Simulation summary

[DFT (PBEsol)] K₃SbSe₃ [R3m]: Debye temperature derived from elastic moduli = 145.9 K
[DFT (PBEsol)] Ca2LaBiO6 [R-3]: static relative permittivity = 16.4
[BEEF-vdW] SiGe [Fmmm], at 3 GPa (remark: without LO-TO splitting): ω_max(Γ) = 501 cm⁻¹; vs measured: Si0.5Ge0.5 (diamond-type random alloy, Fd-3m): highest zone-centre phonon = 490 cm⁻¹ (film, 300 K, Raman scattering)
[LAK] ordered Ga₀.₂Al₀.₈P₀.₄As₀.₆ [I-4m2], -0.75% uniaxial strain along [110]: computed minimum direct energy gap = 2.190 eV
[r2SCAN+rVV10] RuNi₂Cu [P-6m2]: in-plane ρλ product = 6.228 10⁻¹⁶ Ω m², (ρλ)_c = 6.944 10⁻¹⁶ Ω m²
[DFT-LDA] TaPt₅ [C2/m], +3% biaxial strain in the (001) plane, other dimensions held: electronic density of states near the Fermi level (within about 0.2 eV) = 0.737 states/eV per atom
[optB86b-vdW] CrNbC2 [Pmm2]: electronic density of states near the Fermi level (within about 0.2 eV) = 0.803 states/eV per atom, average v_F = 2.599 10⁵ m/s
[DFT (PBEsol)] SnHfO₃ [R3m]: Debye temperature derived from elastic moduli = 356.2 K